DFT results

Formula & Space group & System & expt. & Functional & Result \\
\hline
PbFCl-type gadolinium oxychloride & - & uniaxial strain ∥ [001]: +3% & - & GGA-PBEsol & net magnetization 2.3 μ_B/atom \\
bismuth niobate & #13 & - & - & r2SCAN meta-GGA & formation energy -2.3 eV per atom \\
MoSnS2Se2 & C2/m & on the lattice of HfSnS2Se2 & - & r2SCAN meta-GGA & electronic DOS in a window of about ±0.2 eV centered on the Fermi energy 0.391 states/eV per atom \\
S & I4/mmm & - & S (Fddd): volume = 25.32 Å³/atom (diffraction) & r²SCAN+D3(BJ) & average volume per atom 22 Å^3/atom \\